We ran HSE06 on Rb₂YbZnF₆ [Fm3̄m] and found that its calculated band-gap energy is 1.61 eV.
We ran HSE06 on TlPt₂O₃ [R3̄m] and found that its calculated band-gap energy is 1.94 eV.
When Al3Cr3P2Te6 [R-3m] is calculated with r²SCAN, the calculated band-gap energy is 0.42 eV.
When alpha-BeSO₄ is calculated with GW (G0W0@r2SCAN), the calculated band-gap energy is 11.08 eV.
We ran HSE06 on CsInCl₃ [Fm3̄m] and found that its calculated band-gap energy is 2.04 eV. When CsInCl3 (charge-ordered distorted double perovskite, I4/m) is measured, the optical gap is 3.0 eV (300 K, optical absorbance).
We ran HSE06 on KPrTe₄ [P4/nbm] (remark: 4f levels left out) and found that its calculated band-gap energy is 0.81 eV.
We ran r2SCAN+U on FeSnF4 [I4] and found that its calculated band-gap energy is 3.03 eV.
When Tl₆SI₄ [P4/mnc] is calculated with r2SCAN+rVV10, the calculated band-gap energy is 1.75 eV. Experimentally, it has a band gap of 2.04 eV.
We ran HSE06 on Si₄BiAs₅ [Cm] and found that its calculated band-gap energy is 1.65 eV.
We ran HSE06 on HgPtO2 [P21/c] and found that its calculated band-gap energy is 1.79 eV.
We ran HSE06 on Ba₂GeAs₂ [P2₁/c] and found that its calculated band-gap energy is 0.92 eV.
We ran HSE06 on CrV₄O₆ [P1] and found that its calculated band-gap energy is 1.55 eV.
When Cs3NaMo2O8 [P-3m1] is calculated with HSE06, the calculated band-gap energy is 6.08 eV.
We ran HSE06 on Cs₂CuVS₄ [Fddd] and found that its calculated band-gap energy is 2.29 eV.
We ran r²SCAN on Li3Ni4Zn4Ga5 [P-43m] and found that its calculated band-gap energy is 0.00 eV.
When LaCoSi [I4₁md] (nonmagnetic calculation) is calculated with r²SCAN, the calculated band-gap energy is 0.00 eV.